PET-OMat-S+D3(BJ) (machine-learned potential) predicts that In4Se3S in P3m1 (remark: without LO-TO splitting) has a highest zone-center phonon of 265 cm⁻¹.
PBE+D3(BJ) gives BrI₃Sr₂ in #156 (remark: without LO-TO splitting) a highest zone-center phonon of 156 cm⁻¹.
DFT (PBEsol) predicts that lanthanum copper oxyselenide (LaCuOSe) in #129 ((001) biaxial strain, ε_∥ = -2.4%, ε_⊥ = 0) (remark: without LO-TO splitting) has a highest zone-center phonon of 470 cm⁻¹.
DFT (PBE) predicts that N₂NbZr in #123 (-1.2% isotropic strain within the (110) plane) (remark: without LO-TO splitting) has a highest zone-center phonon of 548 cm⁻¹.
GFN1-xTB (tight binding) gives zinc-blende InP in F-43m (-4.5% biaxial strain in the (001) plane, other dimensions held) (remark: without LO-TO splitting) a highest zone-center phonon of 396 cm⁻¹. Experiment gives InP (F-43m) a highest zone-centre phonon of 304 cm⁻¹ (at room temperature, by Raman scattering, on a single crystal).
MACE-MPA-0 (machine-learned potential) predicts that As₂Mg₄O₉ in #147 (P-3 chemical order, 67% hetero-pairs) (remark: without LO-TO splitting) has a highest zone-center phonon of 717 cm⁻¹.
r2SCAN+rVV10 gives In3GaSe3S in P3m1 (at 2 GPa) (remark: without LO-TO splitting) a highest zone-center phonon of 291 cm⁻¹.
vdW-DF-cx gives BaTiO3 in Pm-3m (on the lattice of SrTiO3) (remark: without LO-TO splitting) a highest zone-center phonon of 523 cm⁻¹. As measured, unstrained BaTiO3 (tetragonal perovskite, P4mm) has a highest zone-centre phonon of 520 cm⁻¹ (powder, 300 K, Raman spectroscopy).
CHGNet 0.3.0 (machine-learned potential) predicts that CdI2-type palladium ditelluride (+1.2% isotropic strain within the (0001) plane) (remark: without LO-TO splitting) has a highest zone-center phonon of 153 cm⁻¹.
SevenNet-l3i5 (machine-learned potential) predicts that Cu₂Mg₂S₃Se in #156 (remark: without LO-TO splitting) has a highest zone-center phonon of 350 cm⁻¹.
DFT (PBEsol) gives cubic LAO ((001) biaxial strain, ε_∥ = +2.4%, ε_⊥ = 0) (remark: without LO-TO splitting) a highest zone-center phonon of 669 cm⁻¹.
PET-MAD-S 1.6 (machine-learned potential) predicts that In₂N₄ScY in #47 (under uniaxial strain of +2% in the [001] direction) (remark: without LO-TO splitting) has a highest zone-center phonon of 568 cm⁻¹.